{"compound": "Ti4VCrC4", "space_group": "C2/m, No. 12", "method": "GFN1-xTB (tight binding)", "V/N [Å^3/atom]": 10}
{"compound": "cubic SrTiO3", "space_group": "Pm-3m", "system": "-1.6% biaxial strain in the (001) plane", "method": "PET-OMat-S (machine-learned potential)", "V/N [Å^3/atom]": 12, "measured": "unstrained SrTiO3 (Pm-3m): volume 11.85 Å³/atom (diffraction)"}
{"compound": "BaMg2P2", "space_group": "P-3m1, No. 164", "method": "RPBE", "V/N [Å^3/atom]": 26}
{"compound": "Ruddlesden-Popper Sr2ZrO4", "space_group": "I4/mmm, No. 139", "system": "+0.5% uniaxial deformation along [110]", "method": "DFT-PBEsol", "V/N [Å^3/atom]": 15}
{"compound": "Ti2S3Se", "space_group": "P3m1, No. 156", "method": "rev-vdW-DF2", "V/N [Å^3/atom]": 19}
{"compound": "Mo2TiVO8", "space_group": "Pmmm", "method": "PET-OMat-S (machine-learned potential)", "remark": "doubtful: it relaxed to a cell whose proportions differ from the given one's by over 8%", "V/N [Å^3/atom]": 11}
{"compound": "WSiC2", "space_group": "P3m1, No. 156", "system": "at a pressure of 8 GPa", "method": "DFT-PBEsol", "V/N [Å^3/atom]": 11}
{"compound": "PtTe", "space_group": "R-3m, No. 166", "method": "rev-vdW-DF2", "V/N [Å^3/atom]": 23, "measured": "volume 22.65 Å³/atom (diffraction)"}
{"compound": "Ba2SnTiO6", "space_group": "P4/mmm, No. 123", "system": "at a pressure of 3 GPa", "method": "PBEsol+U", "V/N [Å^3/atom]": 13}
{"compound": "Co3Cu4Pt", "space_group": "P3m1", "system": "+0.8% biaxial strain in the (0001) plane", "method": "DFT-PBEsol", "V/N [Å^3/atom]": 12}
{"compound": "YInN2", "space_group": "P-3m1, No. 164", "method": "PET-OMat-S (machine-learned potential)", "V/N [Å^3/atom]": 14}
{"compound": "HfTiGe2O8", "space_group": "Immm, No. 71", "method": "RPBE", "V/N [Å^3/atom]": 11}
{"compound": "zinc(II) selenide (ZnSe)", "space_group": "P63mc, No. 186", "method": "DFT-PBEsol", "V/N [Å^3/atom]": 22, "measured": "ZnSe (F-43m): volume 22.76 Å³/atom (diffraction)"}
{"compound": "Mg4S3Te", "space_group": "Pm, No. 6", "system": "+0.75% uniaxial deformation along [010]", "method": "PET-MAD-S 1.6 (machine-learned potential)", "V/N [Å^3/atom]": 25}
{"compound": "SbO2", "space_group": "Fm-3m", "method": "PW91", "V/N [Å^3/atom]": 13, "measured": "SbO2 (Pna21): volume 12.90 Å³/atom (diffraction)"}
{"compound": "antimony(III) oxide (Sb2O3)", "space_group": "Pccn, No. 56", "system": "(010) biaxial strain, ε = -0.5%", "method": "MACE-MPA-0 (machine-learned potential)", "V/N [Å^3/atom]": 19, "measured": "unstrained Sb2O3 (Pccn): volume 16.50 Å³/atom (diffraction)"}